Calculated properties

crystal	symmetry	case	functional	result	experiment
B2 AuMg	-	-	PBEsol	density 10.66 g/cm³; mean distance to the nearest neighbour 2.819 Å; lattice constant a 3.255 Å; mean distance from the Mg site to its 8 nearest neighbours 2.819 Å	a = 3.259 Å (CsCl type)
InAl2P3	Imm2, #44	-	PBEsol	density 3.302 g/cm³; mean distance to the nearest neighbour 2.390 Å; lattice constant a 3.958 Å; lattice constant b 11.87 Å; lattice constant c 5.601 Å; mean distance from the In site to its 4 nearest neighbours 2.533 Å	-
BaScGeH	P-6m2, #187	-	PBEsol	density 4.862 g/cm³; mean distance to the nearest neighbour 2.501 Å; lattice constant a 4.690 Å; lattice constant c 4.589 Å; mean distance from the Sc site to its first shell of neighbours 2.295 Å	-
RhCuAl2	P4/mmm, #123	-	PBEsol	density 7.022 g/cm³; mean distance to the nearest neighbour 2.566 Å; lattice constant a 2.962 Å; lattice constant c 5.941 Å; mean distance from the Cu site to its 8 nearest neighbours 2.564 Å	-
HfTaN2	P-6m2	-	PBEsol	density 14.79 g/cm³; mean distance to the nearest neighbour 2.207 Å; lattice constant a 3.017 Å; lattice constant c 5.519 Å; mean distance from the Ta site to its 6 nearest neighbours 2.191 Å	-
niobium diphosphide	C2/m, #12	-	PBEsol	density 5.494 g/cm³; mean distance to the nearest neighbour 2.447 Å; lattice constant a 8.816 Å; lattice constant b 3.240 Å; lattice constant c 7.491 Å; β of the conventional cell 119.0 °	density 5.392 g/cm³ (X-ray)
ordered Ta0.5Nb0.5P	P-6m2, #187	-	PBEsol	density 8.976 g/cm³; mean distance to the nearest neighbour 2.521 Å; lattice constant a 3.287 Å; lattice constant c 6.638 Å; mean distance from the P site to its 6 nearest neighbours 2.521 Å	-
HfTa3C4	P4/mmm, #123	-	PBEsol	density 14.24 g/cm³; mean distance to the nearest neighbour 2.225 Å; lattice constant a 3.165 Å; lattice constant c 8.956 Å; mean distance from the Ta site to its 6 nearest neighbours 2.235 Å	-
KLiS	P4/nmm, #129	-	PBEsol	density 2.057 g/cm³; mean distance to the nearest neighbour 2.727 Å; lattice constant a 4.271 Å; lattice constant c 6.912 Å; mean distance from the S site to its 4 nearest neighbours 2.502 Å	a = 4.318, c = 6.962 Å (anti-PbFCl)
CuAgIn2Te4	I-4, #82	-	PBEsol	density 6.053 g/cm³; mean distance to the nearest neighbour 2.645 Å; lattice constant a 6.291 Å; lattice constant c 12.64 Å; mean distance from Cu to its 4 nearest neighbours 2.558 Å; mean distance from Ag to its 4 nearest neighbours 2.736 Å	-
half-Heusler titanium cobalt antimonide	F-43m, #216	biaxial ε∥ = +1.2%, (001) plane	PBEsol	density 7.586 g/cm³; mean distance to the nearest neighbour 2.533 Å; shortest distance from Co to its first shell of neighbours 2.533 Å; longest distance from Co to its first shell of neighbours 2.533 Å; strain normal to the (001) plane -0.744 %	-
calcium bromide	Fm-3m, #225	-	r2SCAN	density 3.655 g/cm³; mean distance to the nearest neighbour 3.090 Å; lattice constant a 7.135 Å; mean distance from the Br site to its 4 nearest neighbours 3.090 Å	CaBr2 (rhombic, Pnnm): density 3.38 g/cm³
Si3C5	P-43m, #215	-	PBEsol	density 3.280 g/cm³; mean distance to the nearest neighbour 1.734 Å; lattice constant a 4.181 Å; mean distance from Si to its 4 nearest neighbours 1.869 Å; mean distance from C to its 4 nearest neighbours 1.782 Å	-
ordered Zn0.5Hg0.5Te	P-4m2, #115	-	PBEsol	density 6.957 g/cm³; mean distance to the nearest neighbour 2.687 Å; mean distance from Zn to its 4 nearest neighbours 2.647 Å; mean distance from Hg to its 4 nearest neighbours 2.804 Å	-
chalcopyrite cadmium germanium phosphide	I-42d, #122	-	PBEsol	density 4.627 g/cm³; mean distance to the nearest neighbour 2.387 Å; lattice constant a 5.718 Å; lattice constant c 10.84 Å; mean distance from the Cd site to its 4 nearest neighbours 2.540 Å	density 4.48 g/cm³ (chalcopyrite), a = 5.741, c = 10.775 Å
Ni3Hf2S2	R-3m, #166	-	PBEsol	density 9.960 g/cm³; mean distance to the nearest neighbour 2.341 Å; lattice constant a 5.133 Å; lattice constant c 13.09 Å; mean distance from the Hf site to its first shell of neighbours 2.614 Å	-
Ga2BAs2Sb	I-4m2, #119	-	PBEsol	density 5.527 g/cm³; mean distance to the nearest neighbour 2.347 Å; lattice constant a 3.870 Å; lattice constant c 16.93 Å; mean distance from the B site to its 4 nearest neighbours 2.224 Å	-
ordered AlSb0.75As0.25	P-43m, #215	-	PBEsol	density 4.117 g/cm³; mean distance to the nearest neighbour 2.567 Å; lattice constant a 6.047 Å; mean distance from As to its 4 nearest neighbours 2.514 Å; mean distance from Sb to its 4 nearest neighbours 2.655 Å	-
Ti4C3N	Pm-3m, #221	-	PBEsol	density 5.148 g/cm³; mean distance to the nearest neighbour 2.135 Å; lattice constant a 4.271 Å; mean distance from C to its 6 nearest neighbours 2.135 Å; mean distance from N to its 6 nearest neighbours 2.135 Å	-
Mg2Cd	Fm-3m, #225	-	PBEsol	density 3.609 g/cm³; mean distance to the nearest neighbour 2.887 Å; lattice constant a 6.667 Å; mean distance from the Cd site to its 8 nearest neighbours 2.887 Å	-
ordered Zn0.25Cd0.75S	P-43m, #215	-	PBEsol	density 4.731 g/cm³; mean distance to the nearest neighbour 2.408 Å; lattice constant a 5.712 Å; mean distance from Zn to its 4 nearest neighbours 2.341 Å; mean distance from Cd to its 4 nearest neighbours 2.520 Å	-
HfMoN2	P-6m2, #187	-	PBEsol	density 11.88 g/cm³; mean distance to the nearest neighbour 2.180 Å; lattice constant a 2.975 Å; lattice constant c 5.514 Å; mean distance from the Mo site to its 6 nearest neighbours 2.156 Å	-
ScLiS2	P3m1, #156	-	r2SCAN	density 2.465 g/cm³; mean distance to the nearest neighbour 2.446 Å; lattice constant a 3.735 Å; lattice constant c 6.470 Å; mean distance from the Li site to its 4 nearest neighbours 2.447 Å	-
CdZn2SSe2	I-4m2	-	PBEsol	density 5.199 g/cm³; mean distance to the nearest neighbour 2.428 Å; lattice constant a 4.004 Å; lattice constant c 17.26 Å; mean distance from the Cd site to its 4 nearest neighbours 2.609 Å	-